Bulk modulus, by material and method

theta-CuAl2. Calculations give 108.7 GPa with PBEsol, 115 GPa with r2SCAN and 103 GPa with HSE06. Measurements give 117 GPa (powder, equation of state fit).

UGa3 (Pm-3m). Calculations give 92.5 GPa with r2SCAN. Measurements give 99 GPa (AuCu3 type).

filled skutterudite CeOs4P12. Calculations give 192 GPa with PBEsol, 176 GPa with PBE and 201 GPa with PBE0. In the lab it is 150 GPa (filled skutterudite, LaFe4P12 type, x-ray diffraction).

orthorhombic SmAlO3. Calculations give 198 GPa with PBE0, 198 GPa with HSE06 and 179 GPa with PBE. Experiment gives 198 GPa (orthorhombic perovskite, Brillouin scattering).

zinc-blende GaP (F-43m). Calculations give 87.2 GPa with HSE06, 84.9 GPa with PBEsol and 76.57 GPa with PBE. Experiment gives 88.2 GPa (300 K, from measured elastic constants) and 88.7 GPa.

rhombohedral BaTiO3. Calculations give 94.65 GPa with PBE, 108.5 GPa with HSE06 and 124.1 GPa with PBEsol. Measurements give 124 GPa (rhombohedral perovskite, 175 K, high-pressure neutron powder diffraction).

Ta4AlC3 (P63/mmc). Calculations give 259 GPa with LDA, 249 GPa with r2SCAN and 235 GPa with PBE. Measurements give 260 GPa and 261 GPa (powder, anvil cell compression).

ThMn12-type TiBe12. Calculations give 131 GPa with HSE06, 137 GPa with LDA and 129 GPa with PBEsol. Experiment gives 123 GPa.